Simulation summary

A15 Mo3Al [Pm-3n], +1% uniaxial strain along [111] by MACE-MPA-0 (machine-learned potential) → average volume per atom 15 Å^3/atom
ThSnSe$_3$ [No. 11] by PBEsol → average volume per atom 27 Å^3/atom
Ba$_2$CuF$_6$ [No. 139] by OFR2 → average volume per atom 14 Å^3/atom; vs experimental value: Ba2CuF6 (Cmce): volume 15.09 Å³/atom (diffraction)
Mg$_2$Hg$_6$S$_5$Se$_3$ [No. 156], (11$\bar{2}$0) biaxial strain, ε = +1.2% by PBEsol → average volume per atom 26 Å^3/atom